First-principles data

At the r2SCAN level, RbCuZrS3 [Cmcm] shows a length of lattice vector a of 3.767 Å, a b-axis length of 14.742 Å and a c of 9.830 Å. In experiments on RbCuZrS3 (Cmcm), a = 3.76 Å (single crystal, 293 K, single-crystal X-ray diffraction, on the paper's own axes).
At the rev-vdW-DF2 level, Heusler Ni2MnSn [Fm-3m] shows a length of lattice vector a of 6.015 Å. Experimentally, Ni2MnSn (Fm-3m) has a = 6.045 Å (D0_3).
According to SCAN, AsI3 [R-3] (remark: it relaxed far from the starting structure) has a length of lattice vector a of 7.181 Å and a c of 20.822 Å. As measured, it has a = 7.208, c = 21.415 Å (rhombohedral molecular, 300 K, hexagonal setting, synchrotron powder XRD).
According to MS2, cubic perovskite RbCoF3 has a length of lattice vector a of 4.118 Å. As measured, RbCoF3 (Pm-3m) has a = 4.127 Å (cubic perovskite).
According to revTPSS, B2 TiOs [Pm-3m] has a length of lattice vector a of 3.067 Å. Measurements on it find a = 3.077 Å (B2).
According to vdW-DF3-opt2, K3SmGa3B12S12I [P6322] has a length of lattice vector a of 12.848 Å and a c of 9.259 Å. Experimentally, K3SmGa3B12S12I (P6322) has a = 12.921, c = 9.318 Å (293 K, diffraction).
According to rev-vdW-DF2, Sm4GaSbS9 [Aea2] has a length of lattice vector a of 13.664 Å, a b-axis length of 13.979 Å and a c of 14.206 Å. Measurements on it find a = 13.64, b = 13.983, c = 14.166 Å (293 K, diffraction, on the paper's own axes).
At the vdW-DF3-opt2 level, 1T-PtS2 [P-3m1] shows a length of lattice vector a of 3.587 Å and a c of 4.848 Å. Experiment gives it a = 3.537 Å (CdI2 type).